Computed values

trigonal PtNi2Cu (P3m1) / PBEsol / calculated density 12.85 g/cm3 / mean distance to the closest neighbouring atom 2.481 Å / lattice constant a 2.605 Å / lattice constant c 8.265 Å / Pt–neighbour distance averaged over the 12 closest atoms 2.633 Å
trigonal ordered In0.5Ga0.5P0.5Sb0.25As0.25 (P3m1), 2/2 SL / PBEsol / calculated density 5.123 g/cm3 / mean distance to the closest neighbouring atom 2.493 Å / lattice constant a 4.136 Å / lattice constant c 27.46 Å / As–neighbour distance averaged over the 4 closest atoms 2.547 Å / Sb–neighbour distance averaged over the 4 closest atoms 2.669 Å
MoSeS (Pc), 2 + 2 superlattice / PBE+D3(BJ) / calculated density 6.192 g/cm3 / mean distance to the closest neighbouring atom 2.439 Å / lattice constant a 6.481 Å / unit cell dimension b 6.435 Å / lattice constant c 5.569 Å / β (conventional cell) 107.1 degrees
calcite-type aluminum orthoborate / PBEsol / calculated density 3.587 g/cm3 / mean distance to the closest neighbouring atom 1.492 Å / lattice constant a 4.477 Å / lattice constant c 13.72 Å / Al–neighbour distance averaged over the 6 closest atoms 1.926 Å; vs experiment: a = 4.464, c = 13.745 Å (diffraction)
trigonal ordered Ga0.5Al0.5Sb (P3m1) / PBEsol / calculated density 4.880 g/cm3 / mean distance to the closest neighbouring atom 2.655 Å / lattice constant a 4.328 Å / lattice constant c 7.135 Å / Sb–neighbour distance averaged over the 4 closest atoms 2.659 Å
ZrTiSi2 (P21/m), 2 + 2 superlattice / PBEsol / calculated density 5.068 g/cm3 / mean distance to the closest neighbouring atom 2.529 Å / lattice constant a 5.140 Å / unit cell dimension b 3.695 Å / lattice constant c 6.738 Å / β (conventional cell) 91.25 degrees
orthorhombic PbHfN2 (Ima2) / PBEsol / calculated density 9.705 g/cm3 / mean distance to the closest neighbouring atom 2.108 Å / lattice constant a 6.130 Å / unit cell dimension b 8.292 Å / lattice constant c 5.571 Å / Hf–neighbour distance averaged over the 4 closest atoms 2.046 Å
Al2LaYO6 (R-3), 2 + 2 superlattice / PBEsol / calculated density 5.995 g/cm3 / mean distance to the closest neighbouring atom 1.986 Å / lattice constant a 5.314 Å / lattice constant c 25.68 Å / La–neighbour distance averaged over the 12 closest atoms 2.673 Å / Y–neighbour distance averaged over the 12 closest atoms 2.637 Å
tetragonal ZnSnO2 (P4mm), 3/3 SL / PBE+D3(BJ) / calculated density 5.712 g/cm3 / mean distance to the closest neighbouring atom 2.115 Å / lattice constant a 3.917 Å / lattice constant c 12.29 Å / Sn–neighbour distance averaged over the 4 closest atoms 2.261 Å / Zn–neighbour distance averaged over the 4 closest atoms 2.009 Å
AlGaN2 (P-4m2), 4 + 4 superlattice / r2SCAN / calculated density 4.752 g/cm3 / mean distance to the closest neighbouring atom 1.916 Å / lattice constant a 3.137 Å / lattice constant c 17.71 Å / Al–neighbour distance averaged over the 4 closest atoms 1.899 Å / Ga–neighbour distance averaged over the 4 closest atoms 1.941 Å
orthorhombic Hf2PtAl (Pmmm) / r2SCAN / calculated density 13.33 g/cm3 / mean distance to the closest neighbouring atom 2.878 Å / lattice constant a 3.137 Å / unit cell dimension b 3.959 Å / lattice constant c 5.810 Å / Al–neighbour distance averaged over the 12 closest atoms 2.958 Å
tetragonal ordered Ga0.5Al0.25In0.25P (P-42m), 1/1 SL / PBE / calculated density 3.797 g/cm3 / mean distance to the closest neighbouring atom 2.414 Å / lattice constant a 5.611 Å / lattice constant c 5.627 Å / Al–neighbour distance averaged over the 4 closest atoms 2.394 Å / In–neighbour distance averaged over the 4 closest atoms 2.533 Å
Sn2SeS (Pmc21) / rev-vdW-DF2 / calculated density 5.542 g/cm3 / mean distance to the closest neighbouring atom 2.693 Å / lattice constant a 4.110 Å / unit cell dimension b 4.414 Å / lattice constant c 11.51 Å / Sn–neighbour distance averaged over the 3 closest atoms 2.744 Å
orthorhombic ZrSnSe4 (Cmmm) / PBEsol / calculated density 5.504 g/cm3 / mean distance to the closest neighbouring atom 2.641 Å / lattice constant a 8.928 Å / unit cell dimension b 9.082 Å / lattice constant c 3.913 Å / Se–neighbour distance averaged over the 3 closest atoms 2.670 Å
PdPtGeSi (Pc), 2 + 2 superlattice / r2SCAN / calculated density 10.67 g/cm3 / mean distance to the closest neighbouring atom 2.447 Å / lattice constant a 7.233 Å / unit cell dimension b 6.120 Å / lattice constant c 5.656 Å / β (conventional cell) 90.10 degrees
orthorhombic ordered Mg0.25Cd0.25Zn0.5S0.75Te0.25 (Pmm2), 2/2 SL / PBE / calculated density 4.152 g/cm3 / mean distance to the closest neighbouring atom 2.463 Å / lattice constant a 4.091 Å / unit cell dimension b 4.136 Å / lattice constant c 23.23 Å / Cd–neighbour distance averaged over the 4 closest atoms 2.625 Å